Computed values

[rVV10] BiSb2Te4 in R-3m: calculated band gap = 0.00 eV
[HSE06] W3CrCN3 in P3m1, H_i×, 32 atoms per supercell: density of states within about 0.4 eV of the Fermi level = 0.420 states/eV per atom
[r2SCAN+rVV10] stannite Cu2CdSnSe4 in I-42m, Cr substituting for Cu, 1 in 10 (remark: doubtful: the moment doesn't fit the electron count, so bands are partly filled on this k-mesh): net spin moment of the cell = 4.75 μB, largest spin moment on one atom = 3.882 μB
[HSE06] MgHg2Te3 in Imm2, (100) slab, 9.2-Å-thick slab: electron affinity = 3.86 eV
[vdW-DF2] Sc3Zr in P-6m2, Hf_Zr, 1 in every 9 substituted (remark: doubtful: it includes the strain energy of another functional's geometry): substitution energy = 0.02 eV
[PBEsol] Ni7RuSi12 in C222: energy of formation = -0.30 eV per atom
[HSEsol] Sc2CoSi2 in P4/mbm, V_Sc×, 30 atoms per supercell: density of states within about 0.4 eV of the Fermi level = 0.450 states/eV per atom
[HSE06] M'-yttrium tantalate in P2/c, Ca_Ta, 1 in every 4 substituted (remark: doubtful: it includes the strain energy of another functional's geometry): substitution energy = 9.03 eV
[EAM (force field)] Pt2Pd2Ni5 in C2/m, (001) slab, 11.0-Å-thick slab: surface energy = 2.04 J/m²
[GW (G0W0 from r2SCAN)] wurtzite-stannite copper cadmium tin sulfide, Zn_Cd, 1 in every 4 substituted (remark: doubtful): calculated widest gap near the Fermi level = 0.373 eV [expt.: undoped Cu2CdSnS4 (I-42m): band gap 1.45 eV]
[SOGGA11] Rb4SSe in P4/mmm, neutral S-on-Se antisite, 48-atom cell, from the pure elements (remark: doubtful: it includes the strain energy of another functional's geometry): defect formation energy = 0.20 eV
[PBEsol] V5B2Ge in I4/mcm, v_V× (14-fold site), pure-element reservoirs, 32-atom supercell: defect formation energy = 3.66 eV
[r2SCAN] NbRhSb in F-43m, (110) surface, 8.7 Å film (remark: doubtful): net moment = 0.00 μB per atom
[r2SCAN] IrCo2Al, (110) film, about 7 Å thick, with Cu for the outermost Al: density of states within about 0.2 eV of the Fermi level = 0.659 states/eV per atom, spin polarisation near the Fermi level = -38.55 %, largest spin moment on one atom = 2.030 μB
[LDA] Mg4Rh2Ag3 in P-3m1, (10-10) slab, 15.4-Å-thick slab (remark: doubtful: it includes the strain energy of another functional's geometry): surface energy = 1.79 J/m²
[r2SCAN+D4] CdZn3S2Se2 in Cm, (010) slab, 4.0-Å-thick slab: surface energy = 0.45 J/m²